We ran rev-vdW-DF2 on BNbSe (R-3m) and found that its volume is 15 Å³ per atom.
We ran DFT-PBEsol on Cu2F8Zr (I422) and found that its volume is 13 Å³ per atom.
We ran SevenNet-0 (machine-learned potential) on DyFe4Si2 (P42/mnm) and found that its volume is 13 Å³ per atom.
We ran r2SCAN+D3(BJ) on ScSe4Te (C2/m) and found that its volume is 26 Å³ per atom.
We ran DFT-HSE06 on Ba2Bi2CaSr (P-4m2) and found that its volume is 41 Å³ per atom.
We ran DFT-PBEsol on Mg2SSe4Zn3 (R3m) and found that its volume is 23 Å³ per atom.
When CoFeHf2Ni5 (P-1) is calculated with DFT-r2SCAN, the volume is 13 Å³ per atom.
We ran DFT-HSE06 on IrSSb (Pca21) and found that its volume is 18 Å³ per atom. Experimentally, it has a volume of 18.23 Å³/atom (diffraction).
We ran DFT-r2SCAN on Fe2GeNb2Sc2Si3 (Cm) and found that its volume is 15 Å³ per atom.
When ordered Ta0.375Nb0.625 (P4/mmm) is calculated with DFT-PBEsol, the volume is 18 Å³ per atom.
When Cu4SiSnTe6 (Cm) is calculated with DFT-r2SCAN, the volume is 27 Å³ per atom.
When Ir2Rh3Ni2 (P-1) is calculated with DFT-PBEsol, the volume is 13 Å³ per atom.
When As2Mg2Y (P-3m1) is calculated with DFT-PBEsol, the volume is 22 Å³ per atom.
We ran DFT-r2SCAN on Au3BaIn3 (Pmmn) and found that its volume is 24 Å³ per atom.
When Al2GeRu3 (P2/m) is calculated with DFT-r2SCAN, the volume is 13 Å³ per atom.
We ran PET-OMAD-S (machine-learned potential) on MoN3Y (P21/m) and found that its volume is 15 Å³ per atom.
When Al2MoNb (P4mm) is calculated with HISS, the volume is 16 Å³ per atom.
We ran HISS on pyrite-type palladium diselenide and found that its volume is 20 Å³ per atom. Experiment gives PdSe2 (Pbca) a volume of 21.20 Å³/atom (diffraction).
When PbSe4Zn3 (Pm-3m) is calculated with HISS, the volume is 21 Å³ per atom.
When Al4Co3Cu (P2/m) is calculated with DFT-r2SCAN, the volume is 12 Å³ per atom.
We ran PET-OMat-S (machine-learned potential) on Co4Pt5Ni4 (I4/m) and found that its volume is 13 Å³ per atom.
We ran DFT-r2SCAN on AlCu6 (R-3m) and found that its volume is 12 Å³ per atom.
We ran DFT-PBEsol on Ba2IrO4 (I4/mmm) and found that its volume is 15 Å³ per atom.
We ran r2SCAN+rVV10 on ordered Si2Se0.5S0.5 (P-1) and found that its volume is 22 Å³ per atom.
When Ag4MgPd4 (I4/mmm) is calculated with DFT-PBEsol, the volume is 16 Å³ per atom.
When ClCsO3 (R3m) is calculated with DFT-PBEsol, the volume is 19 Å³ per atom. In the lab, it shows a volume of 19.67 Å³/atom (298 K, diffraction).
We ran PET-OMat-S (machine-learned potential) on CoCu2Ni4 (C2/m) and found that its volume is 11 Å³ per atom.
We ran SevenNet-0 (machine-learned potential) on CuGdOSe (P4/nmm) and found that its volume is 17 Å³ per atom.
We ran PBEsol+D3(BJ) on B4C2SSe (I-4) and found that its volume is 9 Å³ per atom.
When HfSnS3Se (Imm2) is calculated with DFT-r2SCAN, the volume is 24 Å³ per atom.
We ran DFT-PBEsol on ZrRuRhGa (F-43m) and found that its volume is 15 Å³ per atom.
We ran MACE-MPA-0 (machine-learned potential) on CoFeGaTi (F-43m) and found that its volume is 12 Å³ per atom.